In experiments on Th7Rh3 (P63mc), the volume is 27.40 Å³/atom (diffraction).
Task: estimate the HSE06 hybrid DFT result for Th7Rh3 (P63mc).
Answer: volume 27.2 Å³ per atom

In experiments on AgF (Fm-3m), the volume is 14.89 Å³/atom (diffraction).
Q: What does HSEsol give for rock-salt AgF?
A: The volume is 14.7 Å³ per atom.

Measurements on Ba2NiWO6 (Fm-3m) find a volume of 13.12 Å³/atom (diffraction).
Task: estimate the r2SCAN meta-GGA result for Ba2NiWO6 (Fm-3m).
Answer: volume 13.2 Å³ per atom

Task: estimate the HSE06 hybrid DFT result for full-Heusler Ni$_{2}$NbGa.
Answer: volume 13.0 Å³ per atom

In the lab, GeI2 (P-6m2) shows a volume of 32.94 Å³/atom (diffraction).
Q: What does PBE0 give for 1T-GeI$_{2}$?
A: The volume is 40.0 Å³ per atom.

Experimentally, Ca4PrO(BO3)3 (Cm) has a volume of 13.05 Å³/atom (296 K, diffraction).
Task: estimate the PBE0 result for monoclinic Ca$_{4}$PrO(BO$_{3}$)$_{3}$ (Cm, #8).
Answer: volume 12.9 Å³ per atom

As measured, CrSb2 (Pnnm) has a volume of 22.59 Å³/atom (diffraction).
Q: What does DFT-LDA give for marcasite CrSb$_{2}$?
A: The volume is 21.2 Å³ per atom.

When NiTa2O6 (P42/mnm) is measured, the volume is 11.33 Å³/atom (diffraction).
Task: estimate the rev-vdW-DF2 result for trirutile NiTa$_{2}$O$_{6}$.
Answer: volume 11.4 Å³ per atom